First-principles data

formula	space group	system	theory	result	experimental value
In$_{6}$GaP$_{5}$As$_{2}$	I4mm	-	r2SCAN meta-GGA	lattice constant a 3.865 Å; lattice constant c 39.70 Å; density 5.956 g/cm³; mean distance to the nearest neighbour 2.640 Å; shortest distance from P to its first shell of neighbours 2.432 Å; longest distance from P to its first shell of neighbours 3.601 Å	-
Hg$_{6}$S$_{2}$SeTe$_{3}$	Cm	-	DFT-LDA	lattice constant a 16.17 Å; lattice constant b 4.375 Å; lattice constant c 10.41 Å; density 8.101 g/cm³; mean distance to the nearest neighbour 2.616 Å; β of the conventional cell 105.7 °	-
Sb$_{2}$Sr$_{2}$CaFe$_{2}$O$_{8}$	I4/mmm	-	PBE+D3(BJ)	lattice constant a 3.670 Å; lattice constant c 30.76 Å; density 5.600 g/cm³; mean distance to the nearest neighbour 2.107 Å	-
HfZrGeSiO$_{8}$	I-4	+1.6% biaxial strain in the (001) plane	DFT (PBE)	lattice constant a 4.914 Å; lattice constant c 10.48 Å; density 6.538 g/cm³; mean distance to the nearest neighbour 1.815 Å; shortest distance from O to its first shell of neighbours 1.683 Å; longest distance from O to its first shell of neighbours 1.799 Å	-
HfZrSi$_{2}$O$_{8}$	C222	-	DFT (PBEsol)	lattice constant a 5.254 Å; lattice constant b 9.837 Å; lattice constant c 5.254 Å; density 5.551 g/cm³; mean distance to the nearest neighbour 1.831 Å	-
SrV$_{6}$O$_{16}$	Amm2	-	PBE+U	lattice constant a 3.637 Å; lattice constant b 10.12 Å; lattice constant c 14.58 Å	-
Zr4Ru2N	Fd-3m	at 8 GPa	DFT (PBEsol)	lattice constant a 12.11 Å; density 8.701 g/cm³; mean distance to the nearest neighbour 2.424 Å; shortest distance from Ru to its first shell of neighbours 2.646 Å; longest distance from Ru to its first shell of neighbours 3.143 Å; change in volume -3.779 %	Zr4Ru2N (eta (filled Ti2Ni type), Fd-3m) at ambient pressure: a = 12.3 Å
Ni$_{2}$Ag$_{3}$Cu$_{2}$Ga	Pmmm	-1% biaxial strain in the (001) plane	DFT (PBE)	lattice constant a 3.782 Å; lattice constant b 4.008 Å; lattice constant c 7.437 Å; density 9.395 g/cm³; mean distance to the nearest neighbour 2.627 Å; shortest distance from Cu to its first shell of neighbours 2.638 Å	-
HfNb$_{4}$N$_{5}$	I4/mmm	at 3 GPa	DFT (PBE)	lattice constant a 3.113 Å; lattice constant c 22.52 Å; density 9.436 g/cm³; mean distance to the nearest neighbour 2.197 Å; shortest distance from Nb to its first shell of neighbours 2.200 Å; longest distance from Nb to its first shell of neighbours 2.404 Å	-
Ta$_{5}$Al$_{2}$C$_{3}$	R-3m	-	DFT (PBE)	lattice constant a 3.100 Å; lattice constant c 49.87 Å; density 11.94 g/cm³; mean distance to the nearest neighbour 2.327 Å; shortest distance from Ta to its first shell of neighbours 2.183 Å; longest distance from Ta to its first shell of neighbours 2.223 Å	-
spinel Y$_{2}$CdS$_{4}$	-	-	r2SCAN meta-GGA	lattice constant a 11.25 Å; density 3.905 g/cm³; mean distance to the nearest neighbour 2.617 Å; shortest distance from Cd to its first shell of neighbours 2.569 Å; longest distance from Cd to its first shell of neighbours 2.569 Å	a = 11.216 Å (experimental value from ICSD), density = 3.94 g/cm³ (spinel, calculated from X-ray cell)
B4 MgO	-	-1.5% biaxial strain in the (11-20) plane	DFT (PBEsol)	lattice constant a 3.278 Å; lattice constant c 4.940 Å; density 2.867 g/cm³; mean distance to the nearest neighbour 1.965 Å; shortest distance from Mg to its first shell of neighbours 1.965 Å; longest distance from Mg to its first shell of neighbours 1.990 Å	unstrained MgO (periclase, Fm-3m): density = 3.6 g/cm³ (298 K)